[RS-DDH] tin monosulfide (SnS) (Pnma), -1.2% uniaxial strain along [001]: calculated energy band gap = 0.79 eV; vs lab value: unstrained SnS (orthorhombic, Pnma): band gap 1.09 eV (300 K, direct)
[AM05] ordered MgS0.5Se0.25Te0.25 (C2/m) (remark: doubtful): average electron effective mass = 0.29 m_0
[PET-OMAD-S (machine-learned potential)] CuAuSn (I4/mmm), +0.5% biaxial strain in the (001) plane: lowest q = 0 optical phonon frequency ν_opt (minus sign if imaginary) = 29.72 cm-1
[GGA-PBEsol] potassium plumbate (K2PbO3) (Cmc21) (remark: without LO-TO splitting): top zone-centre optical mode = 578 cm-1
[r²SCAN] Pd6Ti2ZrMg3 (Immm): lattice constant a = 4.495 angstrom, b-axis lattice constant = 6.409 angstrom, cell parameter along the c axis = 13.49 angstrom, density ρ = 7.678 g cm⁻³, mean NN distance = 2.719 angstrom
[GGA-PBEsol] SnSi2 (I41/amd), +0.8% biaxial strain in the (110) plane: mean atomic volume = 24.6 Å3/atom
[r²SCAN] cubic antiperovskite SnSr3O, +1.6% uniaxial strain along [001] (remark: without LO-TO splitting): top zone-centre optical mode = 256 cm-1
[PET-OMAD-S (machine-learned potential)] AuPt (R-3m): lowest q = 0 optical phonon frequency ν_opt (minus sign if imaginary) = 69.16 cm-1
[AM05] V2Ru2CoPt3 (Fmmm) (remark: doubtful: it includes the strain energy of another functional's geometry): enthalpy of mixing ΔH_mix from the P4/mmm end members VRuPt2 and VRuCo2 = -4.398 meV/atom
[GGA-PBEsol] Ag2PdHf3 (P4/mmm) (remark: without LO-TO splitting): top zone-centre optical mode = 136 cm-1
[GGA-PBEsol] Fe7ZnN2 (I4/mmm): lowest q = 0 optical phonon frequency ν_opt (minus sign if imaginary) = 35.07 cm-1
[B3LYP] antifluorite dimagnesium carbide, +2.25% biaxial strain in the (110) plane: calculated energy band gap = 2.02 eV
[GGA-PBEsol] α-potassium bifluoride (I4/mcm): bulk modulus B = 29 GPa; vs lab value: bulk modulus 25.1 GPa (powder)
[PET-OMAD-S (machine-learned potential)] SnPdAg (R-3m): enthalpy of formation = -0.23 eV/atom
[MACE-MPA-0 (machine-learned potential)] lead diselenide (PbSe2) (I4/mcm), at 1.5 GPa: lowest q = 0 optical phonon frequency ν_opt (minus sign if imaginary) = -32.41 cm-1
[AM05] CaCuAl (P-6m2): near-Fermi-level density of states (DOS, window half-width ≈ 0.2 eV) = 0.621 states/eV per atom, mean Fermi velocity ⟨v_F⟩ = 6.428 10⁵ m/s
[RPA@PBEsol] Al3PdFe2 (P-3m1) (remark: doubtful: it includes the strain energy of another functional's geometry): enthalpy of formation = -0.44 eV/atom
[r²SCAN] LuZrTi2P2 (I4mm), +0.75% biaxial strain in the (001) plane: calculated energy band gap = 0.00 eV
[GGA-PBEsol] ZnIr2V (P4/mmm): orientationally averaged ρλ figure of merit = 6.329 10⁻¹⁶ Ω m², bulk resistivity × MFP, basal plane = 6.008 10⁻¹⁶ Ω m², ρ_0 × λ (∥ c) = 7.085 10⁻¹⁶ Ω m², ν_H = 0.320, longitudinal wave velocity of the polycrystalline aggregate = 5.027 km s⁻¹, transverse wave speed c_T in a polycrystalline solid = 2.587 km s⁻¹
[TASK] LuFrS2 (P63/mmc): average electron effective mass = 0.48 m_0
[DFT-LDA] ordered Ta0.5Nb0.5P (Pmm2), +1.5% biaxial strain in the (010) plane: near-Fermi-level density of states (DOS, window half-width ≈ 0.2 eV) = 0.117 states/eV per atom, elastic strain energy = 6.929 meV/atom, mean in-plane stress σ_∥ (positive = tensile) = 4.911 GPa
[PET-OMat-S (machine-learned potential)] AuIrHf4 (P4/mmm), +2% uniaxial strain along [001]: mean atomic volume = 19.9 Å3/atom
[RPA@r2SCAN] SnRu3Ti2 (P-3m1): enthalpy of formation = -0.72 eV/atom
[GGA-PBEsol] InScCO (R-3m) (remark: without LO-TO splitting): top zone-centre optical mode = 572 cm-1
[SG4] Cu2RhTi (P4/mmm): calculated energy band gap = 0.00 eV
[PET-MAD-S 1.6 (machine-learned potential)] ordered Sr2Ir2Al0.5Ga0.5Si (I4mm): bulk modulus B = 54 GPa
[r²SCAN] cobalt sulfarsenide (CoAsS) (Pmn21): lattice constant a = 3.466 angstrom, b-axis lattice constant = 4.585 angstrom, cell parameter along the c axis = 5.547 angstrom, density ρ = 6.250 g cm⁻³, mean NN distance = 2.269 angstrom; vs lab value: CoAsS (cobaltite, Pca21): density 6.275 g/cm³ (X-ray)
[r²SCAN] In3ScY2Se6 (C2/m): enthalpy of formation = -1.46 eV/atom
[MS-B86bl] CdCu3 (Pm-3m), on the lattice of Au3Cd: near-Fermi-level density of states (DOS, window half-width ≈ 0.2 eV) = 0.346 states/eV per atom
[r²SCAN] Al4Ti2Ta (I4/mmm): resistivity ρ at 300 K = 41.0 μΩ cm
[PET-OMat-S (machine-learned potential)] ordered Mg0.2Cd0.4Zn0.4O (Imm2) (remark: without LO-TO splitting): top zone-centre optical mode = 545 cm-1
[r2SCAN+SOC] AgGa2AsSe2 (I-4m2) (remark: doubtful: the gap is so narrow that the bands may be inverted): hole conductivity effective mass (directional harmonic mean) = 0.113 m_0